Measurements on Co3SnC (Pm-3m) find a = 3.812 Å (298 K, powder X-ray diffraction). When antiperovskite Co3SnC [Pm-3m] is calculated with DFT-r2SCAN, the unit-cell edge length a is 3.825 angstrom.
When an O_{N} center (site 7 of 7) in Y3Sc4N7 [No. 107] (7.14% O) is calculated with DFT-r2SCAN, the unit-cell edge length a is 3.311 angstrom, the c is 32.78 angstrom, the average nearest-neighbor distance at the 6-coordinate dopant site is 2.385 angstrom and the volume change per atom is -0.522 %.
We ran DFT-r2SCAN on a P_{S} center (site 4 of 7) in SnGa4S7 [No. 7] (1 in 14) and found that its unit-cell edge length a is 7.201 angstrom, its b-axis length is 6.466 angstrom, its c is 12.66 angstrom, its average nearest-neighbor distance at the 3-coordinate dopant site is 2.336 angstrom and its volume change per atom is 0.581 %.
When LaTi2Zn9 [No. 12] is calculated with DFT-r2SCAN, the unit-cell edge length a is 8.999 angstrom, the b-axis length is 5.196 angstrom and the c is 8.850 angstrom.
When InAlPSb [Pmm2] is calculated with DFT-r2SCAN, the unit-cell edge length a is 4.251 angstrom, the b-axis length is 4.254 angstrom and the c is 18.06 angstrom.
When a Mg_{Mn} center in L12 MnPt3 [No. 221] (1 in 8) is calculated with DFT-PBEsol, the unit-cell edge length a is 3.875 angstrom, the average nearest-neighbor distance at the 12-coordinate dopant site is 2.758 angstrom and the volume change per atom is 0.223 %.
We ran DFT-r2SCAN on Sr2AgZn [Amm2] and found that its unit-cell edge length a is 4.580 angstrom, its b-axis length is 4.618 angstrom, its c is 11.97 angstrom, its density ρ is 4.571 g/cm^3, its average distance from each atom to its closest neighbor is 3.035 angstrom and its minimum atomic pair distance r_min is 2.717 angstrom.
We ran DFT-r2SCAN on RhAu7 [No. 225] and found that its unit-cell edge length a is 8.164 angstrom.
We ran DFT-r2SCAN on Au3Cu5 [No. 65] and found that its unit-cell edge length a is 7.457 angstrom, its b-axis length is 7.729 angstrom, its c is 3.846 angstrom, its density ρ is 13.62 g/cm^3, its average distance from each atom to its closest neighbor is 2.639 angstrom and its mean interatomic distance between gold and its 12 nearest neighbouring atoms is 2.706 angstrom.
When an Ag_{Ta} center in TaIrSi [No. 62] (12.5% Ag) is calculated with DFT-r2SCAN, the unit-cell edge length a is 6.392 angstrom, the b-axis length is 3.821 angstrom, the c is 7.256 angstrom, the average nearest-neighbor distance at the 15-coordinate dopant site is 2.972 angstrom and the volume change per atom is 0.683 %.
We ran DFT-r2SCAN on Al substituting for Zn (site 2 of 2) in Cd2Zn3S5 [C2] (1 in 9) and found that its unit-cell edge length a is 12.40 angstrom, its b-axis length is 5.622 angstrom, its c is 8.795 angstrom, its average nearest-neighbor distance at the 4-coordinate dopant site is 2.284 angstrom and its volume change per atom is 1.474 %.
When Sc2MnNi3 [No. 194] is calculated with DFT-PBEsol, the unit-cell edge length a is 4.909 angstrom, the c is 7.812 angstrom, the density ρ is 6.537 g/cm^3, the average distance from each atom to its closest neighbor is 2.551 angstrom and the mean interatomic distance between manganese and its 6 nearest neighbouring atoms is 2.426 angstrom.